According to DFT (LDA), S substituting for Sb (site 1 of 2) in Ga3AsSb2 (P3m1) (under +3% of biaxial strain in the (0001) plane ({111} on the underlying cubic axes), 1 in 8) has a unit-cell parameter a of 4.308 Å, a unit cell dimension c of 9.936 Å, a mean dopant–neighbour distance over the 4 closest atoms of 2.510 Å and a relative change in mean atomic volume of -1.609 %. At the DFT (PBE) level, BaI2 (Pnma) shows a calculated electronic band gap of 3.07 eV. At the RPBE level, the (010) surface of Ni2GaBi (Pmc21) (12.0 Å film) (remark: doubtful: it includes the strain energy of another functional's geometry) shows an E_surf of 0.58 J/m^2. According to MACE-MPA-0 (machine-learned potential), a neutral Al antisite on the Mo site (AlMo) in cubic Ti₂MoAl (Fm3̄m) (32-atom cell, from the pure elements) has a formation enthalpy of -0.29 eV. At the DFT (PBE) level, the (001) facet of β-NiH (11.2 Å film) shows a work function of 4.79 eV. At the vdW-DF-cx level, the (001) facet of orthorhombic PdSn₄ (Ccce) (9.6 Å film) shows a density of electronic states g(E) within roughly 0.2 eV on either side of the Fermi level of 0.497 states/eV per atom. At the LDA (VWN) level, the (110) surface of PbCl2 (Fm-3m) (7.3 Å film) shows a calculated electronic band gap of 2.90 eV. Experiment gives bulk PbCl2 (orthorhombic, Pnma) a band gap of 4.86 eV (5 K, from n=1 and n=2 excitons, assumed hydrogenic, exciton series). According to revPBE, trigonal MgZnO₂ (P3m1) has a calculated electronic band gap of 1.84 eV. Measurements on Mg0.5Zn0.5O (alloy) find a band gap of 4.5 eV (film, metastable solid solution). At the DFT (PBE) level, MnP-type PdSi shows a unit-cell parameter a of 5.622 Å, a lattice constant b of 3.460 Å, a unit cell dimension c of 6.198 Å, a mass per unit volume of 7.410 g cm⁻³, a ⟨dNN⟩ of 2.458 Å and a shortest interatomic contact of 2.458 Å. Measurements on it find a = 5.599, b = 3.381, c = 6.133 Å (diffraction, on the paper's own axes) and a density of 7.69 g/cm³. At the DFT (PBEsol) level, monoclinic In₆P₄SbAs (Cm) shows an E_form of -0.16 eV per atom. At the DFT (PBE) level, a neutral Ni-site vacancy (VNi) in rhombohedral NiHfO₃ (R3̄) (40-atom cell) shows a mean outward NN displacement Δr around the defect of 0.170 Å and a largest displacement of a host atom of 0.226 Å. According to HSE06@PBE, the (110) surface of ZrSnS4 (Imma) (5.1 Å film) has an IP of 6.57 eV. According to DFT (LDA), a sheet of CrFeBr6 (R3) (1 layer) (remark: not the ground state) has a magnetic moment per atom of 1.00 μB per atom. At the DFT (PBE) level, CoFe (P-6m2) shows a density of electronic states g(E) within roughly 0.2 eV on either side of the Fermi level of 1.707 states/eV per atom, an average Fermi velocity of 2.624 10⁵ m/s and a spin polarisation of the electronic states near the Fermi level of 9.00 %. At the r2SCAN+D3(BJ) level, a substitutional Bi impurity at the Zr site (BiZr) in monoclinic HfZrS₄ (C2/m) (25% Bi) shows a unit-cell parameter a of 13.35 Å, a lattice constant b of 3.677 Å, a unit cell dimension c of 6.375 Å, a mean dopant–neighbour distance over the 6 closest atoms of 2.676 Å and a relative change in mean atomic volume of 2.125 %. According to DFT (PBEsol), hexagonal InAl₂N₃ (P6₃mc) has a unit-cell parameter a of 3.240 Å and a unit cell dimension c of 15.92 Å.